First-principles data

We ran PBE on Ta2Mo2Co11Ni (space group Amm2) and found that its calculated band-gap energy is 0.00 eV.
We ran B3PW91 on tungsten(IV) sulfide (WS2) (space group P63/mmc, no. 194) (lattice parameters set to WSe2 values) and found that its calculated band-gap energy is 1.58 eV. When unstrained WS2 (2H, P63/mmc) is measured, the band gap is 1.35 eV (single crystal, 300 K, indirect, optical absorption).
When an isolated sheet of Hf3S4Se2 (+0.5% in-plane uniaxial strain perpendicular to the shortest lattice vector) is calculated with PBE0@PBE, the calculated band-gap energy is 2.45 eV.
We ran PBEsol0 on SnO2 (space group P3221) and found that its calculated band-gap energy is 4.09 eV. In experiments on SnO2 (phase not stated), the band gap is 3.5 eV (before swift heavy ion irradiation).
When magnesium zinc oxide (MgZn5O6) (space group P3m1, no. 156) (under biaxial strain of +1.6% in the (10-10) plane, other dimensions fixed) is calculated with vdW-DF, the calculated band-gap energy is 1.27 eV.
When Zn3O2S (space group Imm2, no. 44) (pressure: 6 GPa) is calculated with HSE06@PBE, the calculated band-gap energy is 1.76 eV.
When HFeS2 (space group Cmcm, no. 63) (pressure: 9 GPa) is calculated with PBE (remark: doubtful), the calculated band-gap energy is 0.00 eV.
When Mo4SSe7 (space group Pm, no. 6) (ε_[100] = -1.2%, uniaxial) is calculated with GFN1-xTB (tight binding) (remark: doubtful: it relaxed to a cell whose proportions differ from the given one's by over 8%), the calculated band-gap energy is 1.00 eV.
When rock-salt BaSe (space group Fm-3m) (-0.75% biaxial strain in the (001) plane) is calculated with PBE, the calculated band-gap energy is 1.94 eV. Experiment gives unstrained BaSe (NaCl structure, Fm-3m) a band gap of 3.42 eV (2 K, indirect, X-Gamma).
When GeSi7 (space group P-43m, no. 215) ((001)-plane biaxial strain: -2.4%) is calculated with GFN1-xTB (tight binding) (remark: doubtful: the gap is so narrow that the bands may be crossed or inverted), the calculated band-gap energy is 0.12 eV.
We ran PBE on 2H-carborundum (space group P63mc, no. 186) ((0001)-plane biaxial strain: +3%) and found that its calculated band-gap energy is 2.33 eV. When unstrained SiC (2H, P63mc) is measured, the band gap is 3.3 eV.
When RbCsGe2I6 (space group P4/mmm, no. 123) is calculated with PBEsol, the calculated band-gap energy is 0.31 eV.
When ZrSSe (space group P63mc) (on the lattice of MoSSe) is calculated with HSE06+D3(BJ), the calculated band-gap energy is 0.00 eV. Experiment gives unstrained ZrSSe (alloy, P-3m1) a band gap of 1.32 eV (optical absorption).
When an isolated sheet of GeBi2Te4 (biaxial strain ε∥ = +3%) is calculated with HSE06, the calculated band-gap energy is 0.34 eV.
When rhombohedral LaAlO3 (space group R-3c) (+1.6% biaxial strain in the (0001) plane) is calculated with HSE06+D3(BJ), the calculated band-gap energy is 5.62 eV. In experiments on unstrained LaAlO3 (R-3c), the band gap is 5.6 eV (single crystal, optical measurement).
When Mo2S3Se (space group P21/m, no. 11) ((001)-plane biaxial strain: -2.4%) is calculated with r2SCAN+D3(BJ), the calculated band-gap energy is 1.04 eV. Experiment gives Mo2S3Se (alloy, P63/mmc) an optical gap of 1.79 eV (1 layer, photoluminescence).
We ran HSE06 on tungsten hafnium sulfide (WHfS4) (space group P-3m1, no. 164) (lattice parameters set to WMoS4 values) and found that its calculated band-gap energy is 0.00 eV.
When Ge2SiN4 (space group I-42d) (-2.25% biaxial strain in the (100) plane) is calculated with HSE06@PBE, the calculated band-gap energy is 4.26 eV.
When cadmium mercury selenide (CdHg4Se5) (space group Imm2, no. 44) is calculated with r²SCAN, the calculated band-gap energy is 0.00 eV.
When SnGe2SiO8 (space group Cmm2, no. 35) is calculated with PBEsol, the calculated band-gap energy is 1.74 eV.
We ran LDA on molybdenum niobium selenide (MoNbSe4) (space group P-6m2, no. 187) ((0001)-plane biaxial strain: +0.8%) and found that its calculated band-gap energy is 0.00 eV.
When Ge2ZrSiO6 (space group Pmm2, no. 25) is calculated with r²SCAN, the calculated band-gap energy is 2.03 eV.
We ran HSE06+D3(BJ) on 3R-CuLaO2 (under biaxial strain of +1.5% in the (0001) plane, other dimensions fixed) and found that its calculated band-gap energy is 3.89 eV.
We ran PBE on iron niobium sulfide (FeNbS4) (space group P-6m2, no. 187) and found that its calculated band-gap energy is 0.00 eV.
When cubic CsO4Cl (+1% [110] uniaxial strain, lateral dimensions fixed) is calculated with PBE, the calculated band-gap energy is 5.31 eV.
When MoWP2I2 (space group Pmc21, no. 26) ((010)-plane biaxial strain: -3%) is calculated with r²SCAN, the calculated band-gap energy is 0.00 eV.
When SnGeO4 (space group P-421m, no. 113) is calculated with LDA, the calculated band-gap energy is 0.98 eV.
When magnesium zinc telluride (MgZnTe2) (space group Cmmm, no. 65) is calculated with PBE, the calculated band-gap energy is 1.54 eV.
We ran LDA on NiBNP (space group P-6m2, no. 187) ((0001)-plane biaxial strain: -1.2%) and found that its calculated band-gap energy is 0.00 eV.
We ran HSE06@PBE on SnGeSe2 (space group Pmn21, no. 31) ((010)-plane biaxial strain: +1.2%) and found that its calculated band-gap energy is 1.05 eV.
We ran HSE06@PBE on mercury cadmium sulfide (HgCd2S3) (space group P63mc, no. 186) and found that its calculated band-gap energy is 1.24 eV.
When strontium titanium trioxide (SrTiO3) (space group Pnma, no. 62) (lattice parameters set to SrHfO3 values) is calculated with RPBE, the calculated band-gap energy is 1.63 eV. As measured, unstrained SrTiO3 (cubic perovskite, Pm-3m) has a band gap of 3.2 eV.